Calculated properties

Formula; Space group; System; Functional; Remark; Result; observed
C15 ScAl2; Fd-3m; -; SCAN; -; density of states within about 0.2 eV of the Fermi energy 0.553 states/eV per atom; -
monoclinic copper yttrium chloride CuYCl4; P2/m; -; optB88-vdW; doubtful; CBM effective mass 1.33 m_0; -
trigonal Ti2TaNbCo8 intermetallic; P3m1; -; DFT (PBE); -; net magnetic moment μ 0.32 μB/atom; -
monoclinic lithium ruthenium iridium oxide Li4RuIrO6; C2; -; DFT (PBE); -; "shortest center-to-vertex distance in the O coordination polyhedron 2.014 Å; maximum first-shell bond length around oxygen 2.185 Å"; -
trigonal C2Si; P3m1; biaxial ε∥ = -2.4%, (0001) plane; HSE06@PBE; -; theoretical Eg 1.92 eV; -
B2AsSb; P-4m2; -1% biaxial strain in the (001) plane; DFT (r2SCAN); -; volume per atom 15.6 Å³/atom; -
monoclinic cesium titanium vanadium oxide Cs6TiVO7; Pc; -; PBE+U; -; largest single-site spin moment (m_max) 0.950 μ_B; -
tetragonal hafnium thallium aluminum phosphide HfTlAlP2; P-4m2; using the HfTlAlAs2 cell parameters; DFT (PBEsol); -; "mean nearest-neighbour distance 2.661 Å; P-site bond length averaged over the 4 nearest neighbours 2.533 Å"; -
MnS; Fm-3m; -; DFT (PBE); not the ground state; Debye temperature (elastic) 380.1 K; Debye temperature 420 K (NaCl type, from elastic constants)
cubic CuRu2P2I2; F-43m; +0.5% uniaxial deformation along [111]; DFT (PBE); doubtful; σ (uniaxial, tension positive) 0.413 GPa; -
tetragonal SrAl4 intermetallic; I4/mmm; biaxial ε∥ = -1.5%, (110) plane; DFT (PBEsol); -; ε⊥ (normal to the (110) plane) 1.018 %; -
ScTi6Mo; P-6m2; -; DFT (LDA); -; volume per atom 16.4 Å³/atom; -
SrAgOF; P4/nmm; -; SevenNet-0 (machine-learned potential); -; lowest zone-center optical phonon frequency (negative if imaginary) -146.4 cm^-1; -
tetragonal strontium hafnium tin oxide Sr2HfSnO6; P4/m; -; MACE-MPA-0+D3(BJ) (machine-learned potential); -; lowest zone-center optical phonon frequency (negative if imaginary) 59.87 cm^-1; -
MgCoGeO4; Imma; -; DFT (PBEsol); -; CBM effective mass 0.51 m_0; -
tetragonal copper gallium vanadium oxide Cu4GaVO8; I-4m2; -; DFT (PBEsol); -; net magnetic moment μ 0.20 μB/atom; -
monoclinic tungsten molybdenum hafnium telluride WMo2HfTe8; Pm; -; PBE+D3(BJ); -; Hf-site bond length averaged over the 8 nearest neighbours 2.893 Å; -
monoclinic ordered Zr0.4Ti0.6N; C2/m; -1.2% uniaxial deformation along [001]; DFT (PBE); -; "density of states within about 0.2 eV of the Fermi energy 0.417 states/eV per atom; E_strained − E_unstrained 1.697 meV per atom; σ (uniaxial, tension positive) -4.079 GPa"; -
GeSiCSn; Pmm2; -; TPSS; doubtful: it includes the strain energy of another functional's geometry; formation energy 0.36 eV atom⁻¹; -
Rb2Au2I3Cl3; Fmm2; -; BLYP+D3; -; theoretical Eg 0.34 eV; -
orthorhombic PtPd2Ni intermetallic; Pmm2; -; optB88-vdW; -; net magnetic moment μ 0.42 μB/atom; -
orthorhombic tungsten molybdenum silicide W2MoSi6; C222; biaxial ε∥ = -1%, (001) plane; DFT (PBEsol); -; "E_strained − E_unstrained 3.800 meV per atom; average of the two in-plane principal stresses (tension taken as positive) -4.682 GPa"; -
anatase (TiO2); -; biaxial ε∥ = -1.5%, (100) plane; GFN1-xTB (tight binding); -; volume per atom 10.1 Å³/atom; unstrained TiO2 (I41/amd): volume 11.36 Å³/atom (diffraction)
TaSe2; R-3m; on the lattice of TaS2; DFT (LDA); -; "density of states within about 0.2 eV of the Fermi energy 0.479 states/eV per atom; mean Fermi velocity ⟨vF⟩ 6.130 10⁵ m/s"; -